DFT results

crystal; symmetry; case; theory; remark; highest phonon wavenumber at q = 0 (without LO–TO splitting) [cm-1]; measured
Be2Mg2SSe3; Cm; -; PET-MAD-S 1.6+D3(BJ) (machine-learned potential); without LO-TO splitting; 529; -
orthorhombic S2Si; Ibam; [100] axis strained uniaxially by -3%; PBEsol+D3(BJ); "doubtful: it relaxed to a cell whose proportions differ from the given one's by over 8%; without LO-TO splitting"; 618; unstrained S2Si (bulk chain structure of edge-sharing tetrahedra, Ibam): highest zone-centre phonon = 630 cm⁻¹ (Raman)
Pt2Mo-type VNi2; Immm; +0.8% biaxial strain in the (010) plane; GGA-PBEsol; without LO-TO splitting; 275; -
Au2HgScSi2; P-6m2; -; HSE; without LO-TO splitting; 327; -
TiCr2; Fd-3m; -3% biaxial strain in the (001) plane; r²SCAN; without LO-TO splitting; 433; -
CuGaHg2Se4; I-4; +0.75% shear deformation between [110] and [001]; GGA-PBEsol; without LO-TO splitting; 238; -
BiF6Li; P312; -; r²SCAN; without LO-TO splitting; 556; -
BaSrPt2Ge6; Amm2; -; GGA-PBEsol; without LO-TO splitting; 239; -
CsCuF5; Immm; -; vdW-DF; without LO-TO splitting; 566; -
C3Si2Ti; P3m1; -; PET-OMAD-S+D3(BJ) (machine-learned potential); without LO-TO splitting; 878; -
B19 PdTi; -; -; HISS; without LO-TO splitting; 256; -
NbV4W; F-43m; -; HSE; without LO-TO splitting; 414; -